We ran HSE on Ba2Hf2Ge3O12 (P212121, orthorhombic) and found that its calculated direct gap Eg^dir is 5.88 eV and its calculated Eg^SOC is 5.88 eV.

We ran HSE on langasite-type La3Ga5HfO14 and found that its calculated direct gap Eg^dir is 5.61 eV.

We ran HSE on RbPd2Te3 (R-3m, rhombohedral) and found that its calculated direct gap Eg^dir is 0.57 eV.

When AgTaO3 (perovskite type) is measured, the density is 9.244 g/cm³ (X-ray cell volume). We ran HSE on AgTaO3 (R-3, rhombohedral) and found that its calculated direct gap Eg^dir is 3.95 eV, its calculated Eg^SOC is 3.85 eV, its density is 8.09 g/cc and its E_hull (compound itself excluded from the hull) is 7 meV atom⁻¹.

We ran HSE on Cs3CdGaTe4 (P212121, orthorhombic) and found that its calculated direct gap Eg^dir is 2.69 eV, its density is 4.28 g/cc and its E_hull (compound itself excluded from the hull) is 17 meV atom⁻¹.

We ran r2SCANh on KHI2 (Pmn21, orthorhombic) and found that its calculated direct gap Eg^dir is 5.09 eV, its calculated Eg^SOC is 4.79 eV, its density is 3.14 g/cc and its E_hull (compound itself excluded from the hull) is 22 meV atom⁻¹.

We ran HSE on Sr3Pb2Be4Ti4O17 (C2, monoclinic) and found that its calculated direct gap Eg^dir is 3.67 eV and its calculated Eg^SOC is 3.51 eV.

We ran r2SCAN+rVV10 on Mg3GeSb4(BF4)4F18 (P1, triclinic) and found that its calculated direct gap Eg^dir is 5.07 eV.

When Li2WN2 (P63/mmc) is calculated with HSE, the calculated direct gap Eg^dir is 2.52 eV.

When CdGa2SnP4 (Pc, monoclinic) is calculated with HSE06+D3, the calculated direct gap Eg^dir is 1.69 eV, the calculated Eg^SOC is 1.67 eV, the density is 4.68 g/cc and the E_hull (compound itself excluded from the hull) is 21 meV atom⁻¹.

We ran r²SCAN on SnBrF (P21/c, monoclinic) and found that its calculated direct gap Eg^dir is 3.43 eV.

As measured, Ga0.75Al0.25N (alloy) has an optical gap of 4.2 eV (film, nanostructure, 10 K, approximate absorption edge, waveguide layer in GaN quantum dot heterostructure, photoluminescence excitation). As measured, Ga0.75Al0.25N (alloy, P63mc) has a band gap of 3.95 eV (film, 106 nm, 300 K, spectroscopic ellipsometry). When ordered Ga0.75Al0.25N (Pmn21, orthorhombic) is calculated with HSE, the calculated direct gap Eg^dir is 3.82 eV, the calculated Eg^SOC is 3.81 eV, the density is 5.45 g/cc and the E_hull (compound itself excluded from the hull) is 2 meV atom⁻¹.